Simulation summary

formula; space group; system; functional; remark; result; lab value
CuCoLa₂O₆; No. 148; (112̄0) slab, 5.5 Å thick; PBEsol; -; surface energy σ 0.9 J/m^2; -
AlFe₂B₂; No. 127; substitutional Pb on the Al site (Pb_Al), 1 in every 6 substituted; mBEEF; doubtful: it includes the strain energy of another functional's geometry; ΔE_sub 5.6 eV; -
Cu₂Pd₆Ge; No. 189; -; HISS; -; density of electronic states g(E) within roughly 0.4 eV on either side of the Fermi level 0.273 states/eV per atom; -
Sn₃Mg₄Ba₂Sb; No. 115; substitutional Ge on the Sb site (Ge_Sb), 1 in every 4 substituted; HSE06; doubtful: it includes the strain energy of another functional's geometry; ΔE_sub 0.7 eV; -
Ge₃Si₂C; No. 156; -; TM; doubtful: the average over energy may be far from the value at the Fermi level itself, and can even change the other way; density of electronic states g(E) within roughly 0.4 eV on either side of the Fermi level 0.143 states/eV per atom; -
Sn₂Zn₂Rb₃Cs; No. 6; substitutional Ga on the Zn site (Ga_Zn), 1 in every 8 substituted; r²SCANh; -; "net spin magnetisation per cell 1 μB; maximum local spin moment 0.066 μB"; -
Al₂Ga₅InP₂As₆; No. 42; -; r2SCAN; -; average distance d_avg from Ga to the 4 nearest atoms 2.443 angstrom; -
hcp Rh; P63/mmc; neutral Rh vacancy, 36-atom cell, from the pure elements; GFN1-xTB (tight binding); doubtful: it includes the strain energy of another functional's geometry; formation energy 0.1 eV; Rh (Fm-3m): vacancy formation energy 1.71 eV
MoVC; No. 156; (112̄0) slab, 7.4 Å thick; HSEsol; doubtful: it includes the strain energy of another functional's geometry; surface energy σ 3.9 J/m^2; -
IrLiF₆; No. 148; (101̄0) slab, 4.5 Å thick; r2SCAN; -; ionization potential (IP) 7.9 eV; -
AlLuF₆; No. 225; -; PBEsol; -; CBM effective mass 0.58 m_0; -
SnPdS; No. 198; neutral vacancy on the Sn sublattice (V_Sn), 24-atom supercell, referenced to the pure elements; MACE-MPA-0+D3(BJ) (machine-learned potential); -; formation energy 2.7 eV; -
CrBaS₂; No. 129; (100) slab, 6.8 Å thick; HSE06; -; magnetic moment per atom 1.0 Bohr magnetons per atom; -
Sc₂SrO₄; No. 227; Hg at the Sc position, sublattice concentration 1/8; PBEsol; -; ΔE_sub 9.3 eV; -
AgSbS; No. 62; -; PET-MAD-S 1.6 (machine-learned potential); -; "polycrystalline shear modulus in the Voigt-Reuss-Hill approximation 8.78 GPa; Young's modulus (Voigt–Reuss–Hill average) 24.64 GPa; νH 0.404; vL (polycrystal) 3.183 km/s; polycrystalline transverse sound velocity 1.278 km/s; Debye temperature from elastic constants 143.7 K"; -
BaSiO₃; No. 166; substitutional Ni on the Si site (Ni_Si) (site 1 of 2), 8.33% Ni-doped; r²SCAN+rVV10+SOC; -; calculated energy gap between occupied and unoccupied states 1.738 eV; -
Li₂K₃CsSb₂; No. 6; -; PBEsol; -; calculated bandgap energy 0.8 eV; -
CaRbSb; No. 129; (100) slab, 16.0 Å thick; vdW-DF3-opt2; -; electron affinity (EA) 2.7 eV; -
WNb₃C₄; No. 166; substitutional Mo on the W site (Mo_W), 1 in every 4 substituted; r2SCAN; -; ΔE_sub -0.2 eV; -
Nb₃B₄; No. 71; -; r²SCAN+rVV10; -; E_f -0.9 eV/atom; -
Rh₂CoFe₅; No. 139; -; r2SCAN; -; magnetic moment per atom 2.3 Bohr magnetons per atom; -
Sc3SiSe; P21/m; (100) surface, 14.9 Å film; HSE06; -; calculated bandgap energy 0.0 eV; -
AuPt₂Ru; No. 166; -; PET-OMAD-S (machine-learned potential); -; "polycrystalline shear modulus in the Voigt-Reuss-Hill approximation 71.11 GPa; Young's modulus (Voigt–Reuss–Hill average) 194.4 GPa; elastic constant C11 373.0 GPa; elastic constant C12 207.3 GPa; elastic constant C13 166.3 GPa; elastic constant C33 363.1 GPa"; -
RhFe₅; No. 12; (100) slab, 17.2 Å thick; PBEsol; -; work function Φ 4.0 eV; -
HfNAt; -; substitutional P on the N site (P_N) in a sheet, 1 in every 8 substituted; r²SCAN+D3(BJ); doubtful; electron affinity (EA) 3.9 eV; -
Pt₂SnSe₆; -; substitutional Pb on the Sn site (Pb_Sn) in a sheet, 1 in every 4 substituted; r2SCAN; -; electron affinity (EA) 4.6 eV; -
BN; P-6m2; Au substituting for B (site 1 of 2), 5.56% Au; PBEsol+SOC; -; "calculated largest gap near EF 1.848 eV; calculated energy gap between occupied and unoccupied states 0.061 eV"; undoped BN (P-6m2): optical gap 6.04 eV (deep-UV cryogenic micro-photoluminescence of the exciton)
MnSe; P4/nmm; In substituting for Mn, 1 in 16; LDA; doubtful: it includes the strain energy of another functional's geometry; ΔE_sub 1.4 eV; -
In₃BiTe₆; No. 11; atomically thin sheet, layer count 1; HSE06+D3(BJ); -; electron affinity (EA) 4.2 eV; -
AlAu₃Pd₄; No. 139; neutral vacancy on the Au sublattice (V_Au) (next to 4 Au and 8 Pd), 32-atom supercell, referenced to the pure elements; PET-OMAD-S (machine-learned potential); -; formation energy 1.4 eV; -
In₄AuPd₅; No. 123; neutral Pd on the Au site (Pd_Au), periodic cell with 40 atoms; r2SCAN; -; "average outward displacement of the defect's nearest neighbors -0.013 angstrom; maximum host-atom displacement 0.069 angstrom"; -
Ag₂RuSc₃; -; thin (110)-oriented layer, thickness t ≈ 9 Å (ordered-cell indices), Mg substitution at the outermost Ag sites; HSE06; -; density of electronic states g(E) within roughly 0.2 eV on either side of the Fermi level 0.763 states/eV per atom; -